Computed values

Calculations on Ti substituting for Sc in Sc4InN5 [I4/m] (1 in 12) with PBE yield a length of lattice vector a of 7.184 Å, a unit cell dimension c of 4.531 Å, an average distance from the impurity site to the 6 nearest atoms of 2.181 Å and a relative variation of the volume per atom of -1.262 %.

With PET-MAD-S 1.6 (machine-learned potential), we obtain for As$_2$GaIn$_2$P [No. 119] a volume per atom of 25.6 Å³ per atom.

Calculations on a sheet of BiSbTa2Se8 with PBEsol yield a length of lattice vector a of 3.542 Å, a cell parameter along the b axis of 6.696 Å, an avg. NN distance r$_{NN}$ of 2.619 Å, an out-of-plane distance between the outermost atoms of 3.417 Å, a mean bond length at the Sb site for 6-fold coordination of 2.844 Å and a mean bond length at the Bi site for 6-fold coordination of 2.917 Å.

With LDA, we obtain for a free-standing 2D crystal of BiSbSnTe$_4$ [No. 160] (2 layers) a calculated band-gap energy of 0.45 eV.

With LDA, we obtain for CuMg$_6$Sb [No. 38] a density of electronic states g(E) within roughly 0.4 eV on either side of the Fermi level of 0.339 states/eV per atom.

With PET-OMat-S (machine-learned potential), we obtain for the W$_{\mathrm{Nb}}$ defect in MoN$_2$Nb [No. 25] (1 in 8) a ΔE$_{sub}$ of 1.82 eV.

Calculations on a (001) thin film of Ag$_2$Pd (about 9 Å thick ({110} on the underlying cubic axes), with Au for the outermost Ag) with RPBE yield a total DOS at the Fermi energy of 0.286 states/eV per atom.

With PBE+D3, we obtain for the neutral V$_{\mathrm{O}}$ defect in α-Ga$_2$O$_3$ [No. 167] (40-atom cell, Ga-rich) (remark: doubtful: it includes the strain energy of another functional's geometry) an E$_f$ of 1.42 eV.

Calculations on the As$_{\mathrm{Si}}$ defect (site 1 of 2) in Ge$_2$Si [No. 156] (under +4.5% of biaxial strain in the (0001) plane ({111} on the underlying cubic axes), 1 in 8) with PBEsol yield a length of lattice vector a of 4.138 Å, a unit cell dimension c of 9.478 Å, an average distance from the impurity site to the 4 nearest atoms of 2.560 Å and a relative variation of the volume per atom of -0.208 %.

Calculations on the As$_{\mathrm{Sn}}$ defect in AuSn [No. 63] (under -1.5% of biaxial strain in the (11-20) plane, 1 in 16) with optB88-vdW yield a density of electronic states g(E) within roughly 0.4 eV on either side of the Fermi level of 0.351 states/eV per atom.

Calculations on AsIn$_3$P$_2$(100) surface [No. 119] (4.3 Å film) with vdW-DF-cx yield an ionization energy of 5.16 eV.

With PBEsol, we obtain for Hf$_2$N$_8$Si$_3$Zr [No. 1] a relative permittivity ε$_r$ (electronic contribution, averaged over directions) of 6.873 and a n$_∞$ (orientational average) of 2.622.

Calculations on the neutral V$_{\mathrm{Cu}}$ defect in AgBi$_2$CuLi$_4$ [No. 160] (32-atom cell, from the pure elements) with r²SCAN (remark: doubtful) yield an E$_f$ of -0.51 eV.

Calculations on the B$_{\mathrm{Si}}$ defect (site 3 of 3) in ordered Sn$_{0.25}$Si$_{0.25}$Ge$_{0.5}$ [No. 156] (1 in 9) with PBE yield a ΔE$_{sub}$ of 1.25 eV.

Calculations on rutile O$_2$Ru(001) surface (4.6 Å film) with optB88-vdW yield a density of electronic states g(E) within roughly 0.2 eV on either side of the Fermi level of 0.759 states/eV per atom.

With PBE, we obtain for Li$_6$O$_4$Zn [No. 137] a length of lattice vector a of 6.569 Å and a unit cell dimension c of 4.679 Å.

With PBEsol, we obtain for the neutral N$_{\mathrm{i}}$ defect in shandite-type In$_2$Ni$_3$S$_2$ (28-atom cell) a density of electronic states g(E) within roughly 0.4 eV on either side of the Fermi level of 0.479 states/eV per atom.

With BLYP, we obtain for Sb substituting for Si in Si2N2O [Cmc21] (1 in 12) (remark: doubtful: it includes the strain energy of another functional's geometry) a ΔE$_{sub}$ of 6.78 eV.

With PBEsol, we obtain for NiPdSi$_2$(100) surface [No. 4] (13.6 Å film) a density of electronic states g(E) within roughly 0.2 eV on either side of the Fermi level of 0.362 states/eV per atom.

Calculations on alpha-Fe(001) surface (9.8 Å film) with PBE yield a workfunction of 3.41 eV. As measured, the (001) surface of Fe (Im-3m) has a work function of 4.68 eV (bcc, single crystal, (001) face).

With PBE, we obtain for the C$_{\mathrm{N}}$ defect in HLi$_4$N [No. 88] (1 in 10) a total spin moment m$_s$ of the cell of 1 μB and a highest spin moment of any atom of 0.327 μB.

Calculations on cubic double perovskite Ba$_2$NbO$_6$Y with PBEsol yield a volume per atom of 14.9 Å³ per atom. Experimentally, it has a volume of 14.99 Å³/atom (diffraction).

Calculations on CNNbW(11$\bar{2}$0) surface [No. 156] (7.4 Å film) with PBE yield an avg. NN distance r$_{NN}$ of 2.119 Å, a slab thickness between the outermost nuclei of 5.820 Å and a minimum distance between any two atoms of 2.021 Å.

Calculations on the (010) surface of NaNO2 [Imm2] (5.4 Å film) with MS2 (remark: doubtful: it includes the strain energy of another functional's geometry) yield a specific surface energy of 0.37 J m-2.